First-principles data

Calculations on Sn2LiCl5 [P1] (biaxially strained by +1% in the (001) plane) with HSE12 yield a theoretical minimum vertical band gap of 3.745 eV.
Experimentally, Ge3N4 (Fd-3m) has a refractive index of 2.4 (Brillouin scattering combined with laser ultrasonics). With HSE06+BSE, we obtain for gamma-germanium nitride a 589 nm reflectivity of 19.55 % and a real refractive index (589 nm) of 2.585.
With HSE, we obtain for PtPd2V3 [P4/mmm] a mean atomic volume of 13.8 Å^3/atom.
With GGA-PBEsol, we obtain for Fe3Ge [Fm-3m] (+1% biaxial strain in the (110) plane) a calculated density of 8.810 g/cm³, an average nearest-neighbor distance of 2.436 Å, a shortest bond length from Ge to its first coordination sphere of 2.435 Å, a d_max from Ge to its first coordination shell of 2.464 Å and an out-of-plane strain normal to (110) of -0.751 %.
Calculations on Cu2AgPt2 [I4mm] with EAM (force field) (remark: without LO-TO splitting) yield a highest Γ-point phonon frequency of 228 cm⁻¹.
With SevenNet-0 (machine-learned potential), we obtain for OsAc2LiSe6 [Fm-3m] (remark: without LO-TO splitting) a highest Γ-point phonon frequency of 291 cm⁻¹.
With SevenNet-0 (machine-learned potential), we obtain for Zn5SeTe4 [I-4] a bulk modulus B of 43 GPa.
With r²SCAN, we obtain for Na2IrF6 (sodium hexafluoroiridate(IV)) [P-31m] (biaxially strained by +1% in the (0001) plane) a theoretical bandgap of 0.45 eV.